chalcopyrite MgSiN2 (I-42d), at 10 GPa / DFT-HSE06 / calculated band-gap energy 4.88 eV [experimental value: MgSiN2 (wurtzite-type superstructure, orthorhombic, Pna21) at ambient pressure: band gap 5.6 eV (powder, X-ray absorption and emission spectroscopy)]
Cs2LiInF6 (P-3m1), +2.25% shear strain between [11-20] and [0001] / vdW-DF-cx / calculated band-gap energy 5.73 eV
rocksalt TlBr / DFT (LDA) / calculated band-gap energy 1.50 eV [experimental value: TlBr (CsCl type, Pm-3m): band gap 2.68 eV]
KNaZnTe2 (I-4m2) / DFT (LDA) / calculated band-gap energy 0.88 eV
CdIn4P4S (R3m) / PBE0 / calculated band-gap energy 1.91 eV
2H-WTe2 (P63/mmc) / DFT (LDA) / calculated band-gap energy 0.85 eV [experimental value: WTe2 (1T' monolayer, Pmn21): band gap 0.06 eV (monolayer, film, ARPES)]
Sr3TiAl2O9 (P-3m1), +1% biaxial strain in the (0001) plane, other dimensions held / DFT-HSE06 / calculated band-gap energy 0.00 eV
MgLa2FeSe6 (R-3) / DFT-r2SCAN / calculated band-gap energy 0.00 eV
PdMgF6 (R-3), on the lattice of PdZnF6 / GW (G₀W₀@r2SCAN) / calculated band-gap energy 5.52 eV
AlB4P3As2 (R3m), at 3 GPa / DFT (LDA) / calculated band-gap energy 0.00 eV
GaBiSe (P21/m), on the lattice of AlBiSe / MN12-SX / calculated band-gap energy 0.96 eV
ordered In0.5Ga0.5As0.75Sb0.25 (P3m1), -0.5% biaxial strain in the (0001) plane / DFT-HSE06 / calculated band-gap energy 0.00 eV
PdPt2Bi2 (R-3m), -1% biaxial strain in the (0001) plane / DFT (LDA) / calculated band-gap energy 0.00 eV
Mg2Si (Fm-3m), +3% biaxial strain in the (110) plane / DFT-HSE06 / calculated band-gap energy 0.36 eV [experimental value: unstrained Mg2Si (antifluorite, Fm-3m): band gap 0.77 eV (0 K)]
Mg3STe2 (Imm2) / GW (G₀W₀@HSE06) / calculated band-gap energy 3.68 eV
MgTiN2 (R-3m), +1% biaxial strain in the (0001) plane / mBJ / calculated band-gap energy 1.22 eV
Ga4Al3PAs6 (R3m), +1.5% uniaxial strain along [0001] / DFT (LDA) / calculated band-gap energy 0.65 eV
SeS (P1) / HSEsol / calculated band-gap energy 2.53 eV
K5InO4 (P2/m) / M06-2X / calculated band-gap energy 2.45 eV
NbNiPt (C2/c), +4.5% biaxial strain in the (001) plane, other dimensions held / HSEsol / calculated band-gap energy 0.00 eV
LaInS2 (Amm2) / DFT (LDA) / calculated band-gap energy 0.00 eV
Pt3Si2 (P-3m1) / DFT-PBEsol / calculated band-gap energy 0.00 eV
CoNi2Ga (P4/mmm) / HISS (remark: doubtful: the cell isn't fully relaxed) / calculated band-gap energy 0.00 eV
Cu2ZrSTe2 (C2/m) / DFT-HSE06 / calculated band-gap energy 0.82 eV